Calculated properties

Calculations on dioptase (CuSiO₃·H₂O) with HSE06+D3 yield an elastic constant C33 of 180 GPa, an elastic constant C44 of 45.5 GPa and an elastic constant C66 of 44.2 GPa.

With PBE0, we obtain for ZnSb2O6 (P42/mnm) a theoretical least direct gap of 3.58 eV. In the lab, it shows an optical gap of 3.38 eV (the weak onset of a forbidden direct transition, at an unstated temperature, from a Tauc plot, on a single crystal).

With PBEsol, we obtain for Pb₄FeSb₆S₁₄ (P2₁/c) a volume of 23 Å³/atom. In the lab, Pb4FeSb6S14 (P21/c) shows a volume of 24.27 Å³/atom (296 K, diffraction).

With PBE0, we obtain for orthorhombic perovskite LaGaO₃ an elastic constant C33 of 332 GPa, an elastic constant C44 of 104 GPa and an elastic constant C66 of 106 GPa.

Calculations on cubanite (CuFe2S3) (Pnma) with HSE06+D3 (remark: D3 may have made this false) yield a bulk modulus of 70 GPa. Experimentally, it has a bulk modulus of 55.3 GPa (cubanite, single crystal, isothermal, pressure derivative assumed 4, static compression).

Calculations on ScCo₂ (Fd-3m) with r2SCAN yield a spin moment of Sc of 0.43 μB and a spin moment of Co of 1.53 μB.

Calculations on inverse spinel CoFe₂O₄ (Imma) with HSE06 yield a theoretical least direct gap of 2.17 eV.

With r²SCAN+D3, we obtain for TaPt₃ (P2₁/m) a volume of 15 Å³/atom. As measured, it has a volume of 15.35 Å³/atom (diffraction).